{"compound": "AlPt", "system": "(001)-oriented film, around 7 angstroms thick, outermost aluminum swapped out for germanium", "method": "PBEsol", "work function [eV]": 4.68}
{"compound": "CuCsO", "space_group": "Cmcm, #63", "method": "MACE-MPA-0+D3(BJ) (machine-learned potential)", "V/N [A^3/atom]": 25.0, "observed": "volume = 25.60 Å³/atom (diffraction)"}
{"compound": "TiNbB4", "space_group": "P6/mmm", "method": "AM05", "electronic DOS in a window of about ±0.4 eV centered on the Fermi energy [states/eV per atom]": 0.257}
{"compound": "Al4Ga2TeSe5", "system": "sheet", "method": "HSE06", "calculated energy gap [eV]": 2.76}
{"compound": "collapsed tetragonal Ca122(101) slab", "space_group": "I4/mmm, #139", "system": "t_film = 7.3 Å", "method": "PBEsol", "remark": "doubtful", "work function [eV]": 4.64, "observed": "CaFe2As2 (122-type iron arsenide, I4/mmm): work function = 2.7 eV ((001) face, photoemission spectroscopy)"}
{"compound": "In5AlN6", "space_group": "P31m", "system": "(10-10) surface, 10.4 Å film", "method": "PBEsol", "average nearest-neighbor distance [angstrom]": 2.022, "film thickness (nucleus to nucleus) [angstrom]": 8.988, "shortest nearest-neighbor distance [angstrom]": 1.875}
{"compound": "ScGeBiTe4", "system": "point defect Bi_Sc (q = 0) in a sheet, 28-atom supercell", "method": "HSE03", "calculated largest gap near EF [eV]": 1.322, "calculated energy gap between occupied and unoccupied states [eV]": 1.322}
{"compound": "PtPBr", "space_group": "P3m1, #156", "method": "PET-OMat-S (machine-learned potential)", "remark": "doubtful: it includes the strain energy of another functional's geometry", "formation energy [eV atom⁻¹]": -0.30}
{"compound": "WNbSi4(100) slab", "space_group": "C2/m, #12", "system": "t_film = 12.1 Å", "method": "PBE", "electronic DOS in a window of about ±0.2 eV centered on the Fermi energy [states/eV per atom]": 0.509}
{"compound": "AlB2-type molybdenum diboride(11-20) slab", "system": "t_film = 10.6 Å", "method": "PBEsol", "work function [eV]": 5.33}
{"compound": "Pt2Si3", "space_group": "P63/mmc, #194", "system": "point defect Pd_Pt, 1/12 substitution", "method": "r2SCAN", "electronic DOS in a window of about ±0.4 eV centered on the Fermi energy [states/eV per atom]": 0.248}
{"compound": "potassium phosphide(0001) slab", "space_group": "P63/mmc, #194", "system": "t_film = 14.6 Å", "method": "PBE0@PBE", "calculated energy gap [eV]": 1.58}